compound  space group  system  functional  remark  result  observed
Si: the Si(001) surface with 3 O and 1 H added, structure abe09b  -  -  Ours   (PBEsol)  -  energy change from the start -0.33 eV  -
B1 cerium monoarsenide  -  -  r2SCAN  the magnetic order is undecided  largest local moment 0.95 μB; μ0M 0.00 T; magnitude of the spin polarization at the Fermi level 0.0 %; E(lowest non-FM order) − E(FM) 0.0 meV per magnetic atom  ordered moment = 0.8 μB (for Ce)
SrMg₂N₂  P-3m1, trigonal  -  the study of doping limits (r2SCAN, against HSE06's band edges)  -  p-type Fermi-level pinning energy above the valence-band maximum 0.35 eV; EC − EF at the n-type doping limit 0.23 eV  -
AlMoReO₈  P3m1, trigonal  -  r2SCAN  -  formation energy -2.21 eV/atom  -
Sc4Ru7Ge6  Im-3m  (100) surface  r2SCAN  -  surface energy γ 2.03 J/m^2  -
SnS with 10^20.02 sodium dopant atoms per cubic centimetre, synthesized at 600 °C with the anion share set to 0.9  -  -  Ours   (r2SCAN)  in holes, at the solubility limit  log₁₀ of the upper limit on doping in cm⁻³ 20.63  -
BaLuPt  P4/nmm  -  r2SCAN  -  formation energy -0.86 eV/atom  -
chalcopyrite magnesium silicon diphosphide  I-42d, tetragonal  -  r2SCAN  -  magnetic moment per atom 0.00 μB per atom  -
ZrSiS4  P-1  (01-1) surface  r2SCAN+rVV10  -  surface energy γ 0.28 J/m^2  -
LaHfTa₅Mo₃(001) surface  P4/nmm, tetragonal  -  learned potential, on a structure that it relaxed and DFT didn't  -  E_ads(Cl) from an ML potential on its own relaxed geometry without DFT relaxation -2.73 eV; OH adsorption energy from a machine learning potential (structure relaxed with that potential, not DFT) -1.8 eV; E_ads(Cl) − E_ads(OH) (ML potential energies and geometry, not DFT-relaxed) -0.94 eV  -
LaCuSn  P6₃/mmc, hexagonal  -  r2SCAN  -  formation energy -0.67 eV/atom  -
Sr₃Al₂Sn₂  Immm, orthorhombic  -  PBE  -  formation energy -0.52 eV/atom  -
SrSnS2  P21/c  interstitial H  the study of a defect (r2SCAN+rVV10, against HSE06's band edges)  -  defect formation energy for a midgap Fermi level, minimized over the allowed atomic chemical potentials 1.86 eV  -
CsLiO(100) surface  Cmce, orthorhombic  -  band alignment in G0W0 (on r2SCAN's bands)  -  ionization energy (G0W0) 2.98 eV; G0W0 electron affinity -1.31 eV  -
LaLuAs  I4/mmm, tetragonal  -  r2SCAN+rVV10  the magnetic order is undecided  magnetic moment per atom 0.00 μB per atom  -
RbAlW2O8  P-3m1  -  DD-r2SCANH with spin-orbit coupling  -  calculated bandgap energy 8.38 eV  -